Simulation summary

When a two-dimensional crystal of TiCrCl₆ is calculated with AM05, the net moment is 0.50 μB per atom.
When orthorhombic TaPtSi (Pnma) is calculated with LAK, the density of states within about 0.4 eV of the Fermi level is 0.469 states/eV per atom.
We ran r²SCAN on the (10-10) surface of La3RhAg2In3 (P-62m) (13.0 Å film) and found that its mean distance to the nearest neighbour is 2.865 Å, its distance between the film's outermost nuclei is 11.48 Å and its shortest distance between two atoms is 2.583 Å.
We ran r²SCAN on the (110) surface of Sc4PdIn3 (P4/mmm) (11.6 Å film) and found that its calculated band gap is 0.00 eV.
We ran GGA-PBEsol on oxygen incorporated on the nitrogen sublattice (O_N) in antiperovskite Sc₃InN (Pm3̄m) (1 in 8) and found that its density of states within about 0.4 eV of the Fermi level is 0.492 states/eV per atom.
When the (001) surface of Ti2GeO6 (C2/c) (10.1 Å film) is calculated with r²SCAN, the electron affinity is 4.48 eV.
We ran GGA-PBEsol on tetragonal Mn₂Ge (001) (I4/mmm) (12.3 Å film) (remark: doubtful) and found that its density of states within about 0.2 eV of the Fermi level is 0.904 states/eV per atom and its spin polarisation near the Fermi level is 25.70 %.
We ran r2SCAN+D4 on MgTe (F-43m) and found that its calculated widest gap near the Fermi level is 3.160 eV and its calculated gap between filled and empty levels is 3.160 eV. In experiments on it, the band gap is 3.6 eV.
We ran r²SCAN on vanadium incorporated on the zirconium sublattice in rhombohedral Zr₂PdAl₃ (R3̄m) (1 in 8) and found that its substitution energy is 0.64 eV.
We ran HSE on cadmium incorporated on the indium sublattice (Cd_In) in hexagonal InSn (P6̄m2) (1 in 18) (remark: doubtful) and found that its density of states within about 0.4 eV of the Fermi level is 0.441 states/eV per atom.
When tellurium incorporated on the phosphorus sublattice (Te_P) (site 2 of 3) in orthorhombic La₂Pd₃AuP₄ (C222) (1 in 12) is calculated with r2SCAN+SOC, the density of states within about 0.4 eV of the Fermi level is 0.360 states/eV per atom.
When cubic ScHfRhCo (110) (F4̄3m) (6.7 Å film) is calculated with HSE, the calculated band gap is 0.00 eV.
We ran r²SCAN on a neutral Al-on-Nb antisite (14-fold site) in Nb3Ru4Al (P4/mmm) (32-atom cell) and found that its mean outward shift of the defect site's first shell of neighbours is -0.104 Å and its largest shift of a host atom is 0.244 Å.
When titanium incorporated on the niobium sublattice (Ti_Nb) (site 2 of 2) in trigonal MnNb₂S₄Se₂ (P3m1) (1 in 8) is calculated with HSE (remark: not the ground state; doubtful: the cells may differ in a second way, such as a distortion that only some of them made, so their differences needn't come from the stated change), the net spin moment of the cell is 18.45 μB and the largest spin moment on one atom is 3.748 μB.
We ran HSE on O substituting for F in Rb2OsF2Br4 (C2/m) (1 in 8) and found that its lattice constant a is 12.10 Å, its lattice constant b is 7.663 Å, its lattice constant c is 7.492 Å, its mean distance from the doped site to its nearest neighbour is 1.707 Å and its change in volume per atom is -0.051 %.
When tetragonal BaMn₂Ge₂ (100) (I4/mmm) (4.0 Å film) is calculated with GGA-PBEsol, the mean distance to the nearest neighbour is 2.555 Å, the distance between the film's outermost nuclei is 2.265 Å and the shortest distance between two atoms is 2.384 Å.
When tetragonal SrCuRhSb₂ (P4/nmm) is calculated with WC, the density of states within about 0.2 eV of the Fermi level is 0.452 states/eV per atom.
We ran HSE on tetragonal In₂GeSTe₂ (100) (I4mm) (8.4 Å film) and found that its calculated band gap is 0.33 eV.
We ran GAM on orthorhombic ZrCoGa₂ (010) (Cmcm) (9.4 Å film) (remark: doubtful: it includes the strain energy of another functional's geometry) and found that its surface energy is 1.97 J/m².
We ran PBEsol+DMFT on tetragonal Ti₄VN₄ (001) (I4/m) (4.2 Å film) and found that its calculated band gap is 0.00 eV.
When strontium incorporated on the lanthanum sublattice (Sr_La) in hexagonal LaNbSi₃ (P6₃/mmc) (1 in 6) is calculated with GGA-PBEsol, the substitution energy is 1.23 eV.
When a neutral Bi vacancy (site 2 of 2) in RuAgBi2O6 (R3) (30-atom cell, from the pure elements) is calculated with HSE (remark: doubtful: it includes the strain energy of another functional's geometry), the defect formation energy is 5.09 eV.
We ran r²SCAN on tetragonal Sc₂FeAl₄Ge₂ (100) (I4/mmm) (8.0 Å film) (remark: doubtful) and found that its density of states within about 0.2 eV of the Fermi level is 0.463 states/eV per atom, its spin polarisation near the Fermi level is -14.28 % and its largest spin moment on one atom is 2.446 μB.
When orthorhombic LaAuInGa₂ (100) (Imm2) (8.7 Å film) is calculated with LDA, the work function is 4.18 eV.
When the (101) surface of TaSn2 (I4/mcm) (8.6 Å film) is calculated with HSE (remark: doubtful: it includes the strain energy of another functional's geometry), the surface energy is 1.12 J/m².
When orthorhombic Rh₂Sn (Pnma) is calculated with LDA, the density of states within about 0.4 eV of the Fermi level is 0.746 states/eV per atom.
When a neutral missing nickel atom (v_Ni) (next to 4 Ga, 6 Ni and 2 Pt) in tetragonal PtNi₅Ga₂ (I4/mmm) (32-atom cell) is calculated with GGA-PBEsol, the density of states within about 0.4 eV of the Fermi level is 1.019 states/eV per atom, the spin polarisation near the Fermi level is -24.11 %, the net spin moment of the cell is 5.056 μB and the largest spin moment on one atom is 0.364 μB.
When vanadium incorporated on the molybdenum sublattice in rhombohedral Mo₂CrMn₃ (R3̄m) (1 in 8) is calculated with r²SCAN (remark: doubtful), the density of states within about 0.4 eV of the Fermi level is 0.898 states/eV per atom, the spin polarisation near the Fermi level is -0.92 %, the net spin moment of the cell is 21.05 μB and the largest spin moment on one atom is 2.447 μB.
We ran r²SCAN on trigonal ScGaAl₂O₆ (101̄0) (P3̄m1) (10.9 Å film) and found that its ionization potential is 6.23 eV.
When AgGaP2S6 (C2) is calculated with HSE06+D3, the onset of strong absorption (10 per μm) is 3.862 eV, the reflectance at 589 nm is 19.86 %, the refractive index at 589 nm is 2.608, the extinction coefficient at 589 nm is 0.000, the refractive index at 193 nm is 2.788 and the extinction coefficient at 193 nm is 1.264.
When tantalum incorporated on the vanadium sublattice (Ta_V) (6-fold site) in hexagonal V₄C₃Si (P6₃/mmc) (12.5% Ta) is calculated with mBEEF, the density of states within about 0.4 eV of the Fermi level is 0.597 states/eV per atom.
We ran r²SCAN on neutral interstitial hydrogen (Hᵢ) in hexagonal La₃MnGaS₇ (P6₃) (24-atom cell) (remark: not the ground state) and found that its largest shift of a host atom is 0.202 Å.